Hf2GaC (space group R-3m), (11-20) surface, 9.8 Å film / r2SCAN+SOC (remark: doubtful: it includes the strain energy of another functional's geometry) / surface energy per unit area: 2.5 J m⁻²
Cd5S3Se2 (space group Cm), P substituting for S (site 1 of 2), 1 in 9 / LDA (remark: doubtful: it includes the strain energy of another functional's geometry) / substitutional energy: 2.4 eV
Ba₃CuPd₃, film with its surfaces parallel to the (001) planes, approximately 15 Å thick, indexed in the unit cell of the ordered structure / optB88-vdW / density of states within about 0.2 eV of the Fermi energy: 0.327 states/eV per atom
InIrO₄ (space group I4₁md, no. 109), neutral point defect V_Ir, 24-site supercell, all Δμ = 0 relative to the elemental phases / TM (remark: doubtful: it includes the strain energy of another functional's geometry) / formation energy E_f: 5.7 eV
Mo₂V₅(100) surface (space group C2/m, no. 12), 4.5-Å-thick slab / HSE06 (remark: doubtful: it includes the strain energy of another functional's geometry) / surface energy per unit area: 3.0 J m⁻²
MnSn (space group P6/mmm), (10-11) surface, 4.2 Å film / r2SCAN (remark: doubtful) / density of states within about 0.2 eV of the Fermi energy: 0.519 states/eV per atom / spin polarization around the Fermi energy: 19.38 %
AgBrO₂Sr₂ (space group R-3m, no. 166) / PBEsol / calculated largest eigenvalue gap in the neighborhood of the Fermi level: 2.842 eV / calculated energy gap between occupied and unoccupied states: 2.842 eV
chalcopyrite AgInTe₂, point defect Mo_Ag, Mo doping level: 25% / PBEsol / calculated energy gap between occupied and unoccupied states: 0.000 eV
CuSn₄ (space group P4/nbm, no. 125) / MS0 / density of states within about 0.2 eV of the Fermi energy: 0.422 states/eV per atom
BSeTa (space group R-3m, no. 166) / PET-OMAD-S (machine-learned potential) (remark: doubtful: it includes the strain energy of another functional's geometry) / formation energy per atom: -0.8 eV atom⁻¹
Cd₄NaP₃(11-20) surface (space group R-3m, no. 166), 8.6-Å-thick slab / TM / calculated electronic band gap: 0.5 eV; vs expt.: Cd4NaP3 (R-3m): band gap = 1.0 eV (nanostructure, diffuse reflectance)
InSeTl (space group C2/m, no. 12) / LDA / density of states within about 0.2 eV of the Fermi energy: 0.182 states/eV per atom
O₁₂Sc₆Ta (space group R-3, no. 148) / SevenNet-l3i5 (machine-learned potential) / minimum optical phonon frequency ω_min at the Γ point (imaginary modes negative): 112.2 cm⁻¹
CaYPt4In2 (space group P-6m2), (11-20) surface, 9.1 Å film / r2SCAN / WF: 3.9 eV
AgAu₄CaMg (space group I-4m2, no. 119) / PET-OMAD-S (machine-learned potential) / B_0: 95 GPa
Ba₂Cu₅LaS₆ (space group C2/m, no. 12), point defect N_S (3-fold site), 1 of 12 replaced / HISS (remark: doubtful) / calculated largest eigenvalue gap in the neighborhood of the Fermi level: 0.977 eV